Calculated properties

When a film, in (110) orientation, of BN (boron nitride) (about 8 Å thick, with In for the outermost B) is calculated with revPBE, the E$_{vac}$ − E$_{F}$ is 3.38 eV. We ran HSE06@PBE on a film, in (110) orientation, of KCl (potassium chloride) (about 9 Å thick, with Rb for the outermost K) and found that its electron affinity χ is 1.04 eV. We ran PBEsol on ZrGaH3 in C2/c and found that its electronic density of states near the Fermi level (within about 0.4 eV) is 0.208 states/eV per atom. When an intermetallic NbMo(110) slab in No. 141 (9.0 Å film) is calculated with LDA, the surface energy per unit area is 2.90 J/m^2. When substitutional Ge on the Ga site (Ge$_{\mathrm{Ga}}$) in indium gallium antimonide In$_{2}$GaSb$_{3}$ in No. 8 (1 in 5) is calculated with SCAN, the computed HOMO-LUMO gap is 0.000 eV. When a 2D form of ordered Bi$_{2}$Te$_{1.5}$S$_{1.5}$ is calculated with PBE+D3(BJ) (remark: doubtful: it includes the strain energy of another functional's geometry), the mixing energy relative to isostructural Bi$_{2}$Te$_{3}$ and Bi$_{2}$S$_{3}$ sheets is 40.34 meV atom⁻¹. We ran PBE+D3(BJ) on a 2D form of Bi$_{2}$Sb$_{4}$Se$_{3}$Te$_{6}$ in No. 12 (2 layers) and found that its harmonic mean of the directional hole effective masses is 0.244 m_0. When a (11-20) film of TaC (about 11 Å thick) is calculated with PBEsol, the E$_{vac}$ − E$_{F}$ is 4.12 eV. We ran PBEsol on substitutional Br on the Te site (Br$_{\mathrm{Te}}$) in SnTe$_{2}$ (tin ditelluride) in No. 205 (1 in 16) and found that its electronic density of states near the Fermi level (within about 0.4 eV) is 0.292 states/eV per atom. When Pt2GeSi in Pmn21 is calculated with CHGNet 0.3.0 (machine-learned potential), the volume per atom is 16.6 Å3/atom. We ran MACE-MPA-0 (machine-learned potential) on a neutral Al self-interstitial (Al$_{\mathrm{i}}$) in Al$_{3}$AsSb$_{2}$ in No. 115 (24-atom cell, from the pure elements) and found that its formation enthalpy is 1.59 eV. When a neutral vacancy on the Sr sublattice (V$_{\mathrm{Sr}}$) in strontium hafnium titanium oxide Sr$_{2}$HfTiO$_{6}$ in No. 87 (30-atom cell) is calculated with PBEsol (remark: doubtful: the moment doesn't fit the electron count, so bands are partly filled on this k-mesh), the total spin moment per cell is 0.788 μ_B and the maximum local spin moment is 0.062 μ_B. We ran PET-MAD-S 1.6 (machine-learned potential) on CN$_{2}$Zr$_{3}$ in No. 164 (remark: without LO-TO splitting) and found that its highest Γ-point phonon frequency is 537 cm^-1. We ran PBE on a neutral Al antisite on the Zr site (Al$_{\mathrm{Zr}}$) in C14 zirconium dialuminide in No. 194 (36-atom cell, Al-rich) and found that its formation enthalpy is 0.45 eV. When Na$_{2}$PbO$_{2}$ (sodium plumbite) in No. 19 is calculated with r2SCAN, the computed band-gap energy is 2.62 eV. When PPbSeY in No. 123 is calculated with PET-OMAD-S (machine-learned potential), the E$_{f}$ is -1.00 eV atom⁻¹. We ran PBEsol on N substituting for O (site 3 of 3) in Pb2ZrGeO6 in I4mm (16.7% N) (remark: doubtful: the moment doesn't fit the electron count, so bands are partly filled on this k-mesh) and found that its computed maximum gap around the Fermi energy is 1.499 eV and its computed HOMO-LUMO gap is 0.000 eV. We ran HSE06@PBE on a monoclinic hafnia(001) slab in No. 14 (7.9 Å film) and found that its electron affinity χ is 2.33 eV. Measurements on HfO2 (phase not stated) find an electron affinity of 2.7 eV. We ran PBE0@PBE on a sheet of 2H-SnS2 in P-3m1 (4 layers) and found that its electron affinity χ is 4.84 eV. When SnS2 (P-3m1) is measured, the electron affinity is 4.16 eV (single crystal, 300 K, slight surface contamination, possible band bending, XPS and IPES). When a neutral vacancy on the O sublattice (V$_{\mathrm{O}}$) in potassium palladium oxide KPd$_{2}$O$_{3}$ in No. 166 (24-atom cell, from the pure elements) is calculated with PBEsol, the formation enthalpy is 2.21 eV. When Ge substituting for Sb in Al2AsSb in R3m (1 in 7) is calculated with LDA (remark: doubtful: it includes the strain energy of another functional's geometry), the ΔE$_{sub}$ is 0.71 eV. We ran PBE on an intermetallic IrCuAl$_{2}$(110) slab in No. 123 (8.4 Å film) and found that its E$_{vac}$ − E$_{F}$ is 4.65 eV. We ran LDA on a neutral Rh antisite on the Ir site (Rh$_{\mathrm{Ir}}$) (site 1 of 2) in rhodium iridium oxide RhIr$_{3}$O$_{8}$ in No. 65 (24-atom cell) and found that its electronic density of states near the Fermi level (within about 0.4 eV) is 0.474 states/eV per atom. When a Ge$_{2}$Si$_{2}$VW(010) slab in No. 65 (8.0 Å film) is calculated with PBE, the surface energy per unit area is 1.63 J/m^2. We ran MACE-MPA-0+D3(BJ) (machine-learned potential) on a 2D form of hafnium zirconium titanium sulfide HfZr$_{2}$TiS$_{8}$ in No. 38 (1 layer) and found that its cleavage energy is 0.36 J/m^2. We ran r2SCAN on a neutral vacancy on the Sn sublattice (V$_{\mathrm{Sn}}$) (site 2 of 2) in intermetallic Au$_{3}$Cu$_{3}$Sn$_{2}$ in No. 38 (32-atom cell) and found that its electronic density of states near the Fermi level (within about 0.4 eV) is 0.285 states/eV per atom. We ran PBE+D3(BJ) on a (11$\bar{2}$0)-oriented surface of Li$_{3}$As (lithium arsenide) in No. 191 (9.0 Å film) and found that its computed minimum direct band gap is 1.163 eV. When a (11$\bar{2}$0)-oriented surface of lead tin antimonide PbSnSb$_{2}$ in No. 187 (7.7 Å film) is calculated with LDA, the ⟨d$_{NN}$⟩ is 2.911 Å, the geometric slab thickness excluding atomic radii is 5.428 Å and the shortest interatomic distance d$_{min}$ is 2.855 Å. When a sheet of MoReS4 in C2/m (1 layer) is calculated with PBE+D3(BJ), the E$_{vac}$ − E$_{F}$ is 4.47 eV. When a neutral vacancy on the Si sublattice (V$_{\mathrm{Si}}$) (5-fold site) in ZnSiO$_{3}$ (zinc metasilicate) in No. 8 (30-atom cell) is calculated with r2SCAN, the total spin moment per cell is 4 μ_B and the maximum local spin moment is 0.533 μ_B. When a (100)-oriented surface of rutile (titania) (4.6 Å film) is calculated with PBEsol, the E$_{vac}$ − E$_{VBM}$ is 8.01 eV. When TiO2 (P42/mnm) is measured, the ionisation energy is 8.2 eV ((110) face). We ran PBEsol on V2AlGaO6 in R3 (remark: doubtful) and found that its electronic density of states near the Fermi level (within about 0.4 eV) is 0.393 states/eV per atom and its spin polarisation of the electronic states near the Fermi level is 94.26 %.